Computed values

L12 Al3Sc (space group Pm-3m, No. 221)
functional: optB86b-vdW
elastic modulus C33: 184 GPa
elastic modulus C44: 70.9 GPa
elastic modulus C66: 70.9 GPa

rock salt CNb (space group Fm-3m, No. 225)
functional: revTPSS
elastic modulus C33: 710 GPa
elastic modulus C44: 171 GPa
elastic modulus C66: 171 GPa
lab value: C44 150 GPa (rock salt, single crystal)

otavite (CCdO3) (space group R-3c, No. 167)
functional: RPBE
elastic modulus C33: 85.0 GPa
elastic modulus C44: 23.5 GPa
elastic modulus C66: 34.4 GPa

orthorhombic perovskite F3MnNa
functional: rVV10
elastic modulus C33: 91.4 GPa
elastic modulus C44: 19.9 GPa
elastic modulus C66: 25.3 GPa

bcc Cr
functional: r²SCAN0
elastic modulus C33: 216 GPa
elastic modulus C44: 101 GPa
elastic modulus C66: 101 GPa
lab value: C44 100.8 GPa (bcc, single crystal, 298 K)

PbFCl-type ClFSr
functional: vdW-DF2
elastic modulus C33: 71.7 GPa
elastic modulus C44: 25.6 GPa
elastic modulus C66: 27.7 GPa
lab value: C33 76.8 GPa (ultrasonic and Brillouin scattering), C44 28.7 GPa (ultrasonic and Brillouin scattering), C66 31.5 GPa (ultrasonic and Brillouin scattering)

Ni3Sn4 (space group C2/m)
functional: r²SCAN+rVV10
elastic modulus C33: 195 GPa
elastic modulus C44: 71.5 GPa
elastic modulus C66: 53.0 GPa

fluorite-type AuGa2
functional: vdW-DF-cx
elastic modulus C33: 94.4 GPa
elastic modulus C44: 23.3 GPa
elastic modulus C66: 23.3 GPa

CaMgO4Si olivine
functional: revTPSS
elastic modulus C33: 219 GPa
elastic modulus C44: 60.7 GPa
elastic modulus C66: 48.7 GPa

rock-salt KBr (space group Fm-3m)
functional: PBE+D3
elastic modulus C33: 40.0 GPa
elastic modulus C44: 4.7 GPa
elastic modulus C66: 4.7 GPa
lab value: C44 5.07 GPa (NaCl structure, single crystal, 298 K, adiabatic, ultrasonic)

La3S4 (space group I-43d, No. 220)
functional: HSE06 hybrid DFT
elastic modulus C33: 104 GPa
elastic modulus C44: 27.8 GPa
elastic modulus C66: 27.8 GPa

AlCTi2 MAX phase
functional: B3LYP
elastic modulus C33: 275 GPa
elastic modulus C44: 110 GPa
elastic modulus C66: 118 GPa

EuGe3Ir (space group I4mm, No. 107)
functional: PBE0
elastic modulus C33: 175 GPa
elastic modulus C44: 40.6 GPa
elastic modulus C66: 44.5 GPa

SSiZr (space group P4/nmm, No. 129)
functional: DFT (PBEsol)
elastic modulus C33: 230 GPa
elastic modulus C44: 89.7 GPa
elastic modulus C66: 139 GPa

W (space group Im-3m, No. 229)
functional: r²SCANh
elastic modulus C33: 588 GPa
elastic modulus C44: 170 GPa
elastic modulus C66: 170 GPa
lab value: C44 151 GPa (bcc, single crystal, 298 K)

AgBiBr6Cs2 double perovskite
functional: rVV10
elastic modulus C33: 46.3 GPa
elastic modulus C44: 6.8 GPa
elastic modulus C66: 6.8 GPa
lab value: C44 8.56 GPa (single crystal, inelastic X-ray scattering)

B1 PbSe
functional: LAK
elastic modulus C33: 106 GPa
elastic modulus C44: 18.6 GPa
elastic modulus C66: 18.6 GPa
lab value: C44 16 GPa (cubic)

wurtzite CdSe (space group P63mc, No. 186)
functional: HSE06 hybrid DFT
elastic modulus C33: 81.2 GPa
elastic modulus C44: 14.1 GPa
elastic modulus C66: 15.7 GPa
lab value: C33 83.6 GPa (hexagonal, single crystal, constant electric field), C44 13 GPa (hexagonal, 298 K, ultrasound), C66 14.45 GPa (single crystal, 298 K)

eulytine (Bi4O12Si3)
functional: r²SCAN0
elastic modulus C33: 146 GPa
elastic modulus C44: 57.0 GPa
elastic modulus C66: 57.0 GPa

O2Ru (space group Pa-3, No. 205)
functional: vdW-DF3-opt2
elastic modulus C33: 484 GPa
elastic modulus C44: 167 GPa
elastic modulus C66: 167 GPa
lab value: C44 144 GPa (Brillouin scattering)

wurtzite GaN (space group P63mc)
functional: BEEF-vdW
elastic modulus C33: 346 GPa
elastic modulus C44: 89.4 GPa
elastic modulus C66: 106 GPa
lab value: C33 398 GPa (single crystal, 300 K), C44 105 GPa (single crystal, 300 K), C66 123 GPa

hexagonal close-packed Os
functional: HSE06+D3
elastic modulus C33: 1030 GPa
elastic modulus C44: 325 GPa
elastic modulus C66: 318 GPa
lab value: C33 819.9 GPa (single crystal, 300 K), C44 259.2 GPa (single crystal, 300 K), C66 268 GPa (single crystal)

monoclinic InNbO4
functional: revTPSS
elastic modulus C33: 270 GPa
elastic modulus C44: 62.8 GPa
elastic modulus C66: 58.5 GPa

ClFeO (space group Pmmn, No. 59)
functional: rVV10
elastic modulus C33: 38.9 GPa
elastic modulus C44: 14.2 GPa
elastic modulus C66: 45.3 GPa